K2SnH6 in P-3m1 by GGA-PBEsol → formation energy -0.03 eV per atom
HfCdGa2 in P4/mmm by PET-OMat-S (machine-learned potential) → elastic constant C44 37.60 GPa, Poisson's ratio (Hill average) 0.309, longitudinal speed of sound in a polycrystal 3.872 km/s, transverse speed of sound in a polycrystal 2.034 km/s, elastic Debye temperature 256.0 K
As2 Ga2 In1 N1 in Imm2 by LDA → density of states within about 0.2 eV of the Fermi level 0.088 states/eV per atom
O2 Sn1 in Ibam by r²SCAN → static dielectric constant 8.8 [experimental value: O2 Sn1 (P42/mnm): static permittivity 9 (ceramic)]
LaFBr2 in P63/mmc, +1.5% uniaxial strain along [11-20] by rVV10 → lowest optical phonon at the zone centre (negative if imaginary) 20.75 cm⁻¹
Ag2 Al1 La2 in Immm by HISS → density of states within about 0.2 eV of the Fermi level 0.690 states/eV per atom
C6 Si5 Ti1 in P3m1 by GGA-PBEsol → lowest optical phonon at the zone centre (negative if imaginary) 77.38 cm⁻¹
gamma-CuI by LDA → Poisson's ratio (Hill average) 0.353, longitudinal speed of sound in a polycrystal 3.599 km/s, transverse speed of sound in a polycrystal 1.717 km/s, elastic Debye temperature 195.8 K [experimental value: longitudinal speed of sound 2.797 km/s (zincblende, single crystal, 300 K, Hill average of single-crystal constants, ultrasonic pulse), Debye temperature 181 K (zincblende)]
Cd2 Cu1 Ga1 Te4 in I4̄2m by r²SCAN (remark: without LO-TO splitting) → highest zone-center phonon frequency 190 cm⁻¹
Li2TlAsO4 in I-42m by r²SCAN → mean electron effective mass 0.78 electron masses
antiperovskite Ba₃SnO in Pm3̄m by r²SCAN → density 5.549 g/cm³, mean distance to the nearest neighbour 2.961 Å, lattice constant a 5.469 Å, mean distance from the Ba site to its 2 nearest neighbours 2.735 Å [experimental value: a = 5.448 Å (diffraction)]
Ba1 Ca1 In2 O2 Sr4 in I4/mmm by SCAN+rVV10 → volume 27.5 Å³ per atom